DFT results

LiBiTe2 in Fd-3m was studied in r2SCAN+rVV10, where its net moment equals 0.00 μB/atom.
The (110) face of indium nitride (InN) in Pbam was studied in r2SCAN meta-GGA, where its work function equals 4.78 eV.
titanium dioxide (TiO2) in Pbcn was studied in HSE06 hybrid DFT (remark: without LO-TO splitting), where its top optical phonon equals 835 cm-1. When TiO2 (rutile, P42/mnm) is measured, the highest zone-centre phonon is 826 cm⁻¹ (Raman).
Within GGA-PBEsol, Li2CuAl in F-43m is found to have a shear modulus of 36 GPa and a Young's modulus of 91 GPa.
Within a learned potential, harmonic, on a structure that the potential relaxed and DFT didn't, CrTiNbO6 in P-1 is found to have a lowest optical phonon at Γ (negative if imaginary) by a learned potential of -166 cm⁻¹, a highest phonon at Γ without the LO shift by a learned potential of 831 cm⁻¹, a lowest phonon among the waves that double the cell (negative if imaginary) by a learned potential of -163 cm⁻¹, a most imaginary phonon (negative, or 0 if there is none) by a learned potential of -166 cm⁻¹ and a top of the phonon spectrum by a learned potential of 866 cm⁻¹.
Ba2CaBi2 in Pnma was studied in r2SCAN+rVV10, where its bulk modulus equals 25 GPa.
The (001) face of Er2HfS5 in C2/m (another cut) was studied in r2SCAN+rVV10 (remark: may be polar), where its surface energy equals 0.90 J/m2.
Within r2SCAN+rVV10, Nd3S4 in I-43d is found to have a density of 5.94 g/cm³, an energy above competing phases of 28 meV/atom and a states at Fermi level of 0.68 per eV per atom. In the lab, it shows a density of 5.91 g/cm³ (pycnometry).
Within r2SCAN meta-GGA, Ta2WCN2 in Amm2 is found to have a density of 14.28 g/cm³, an energy above competing phases of 114 meV/atom, a cohesive energy of 7.70 eV/atom and a states at Fermi level of 0.12 per eV per atom.
AlSi4C4N in P3m1 was studied in MPB, on r2SCAN with the gap of HSE06 (remark: the shortest wavelength that was tried), where its shortest wavelength at which a waveguide's dispersion is anomalous equals 566 nm.
Ge2Se3 in R-3m was studied in r2SCAN+rVV10, where its density equals 5.73 g/cm³, its energy above competing phases equals 72 meV/atom, its cohesive energy equals 3.44 eV/atom and its states at Fermi level equals 0.44 per eV per atom.
Within r2SCAN+rVV10, BPH4 in P212121 is found to have a volume of 10.6 Å³/atom.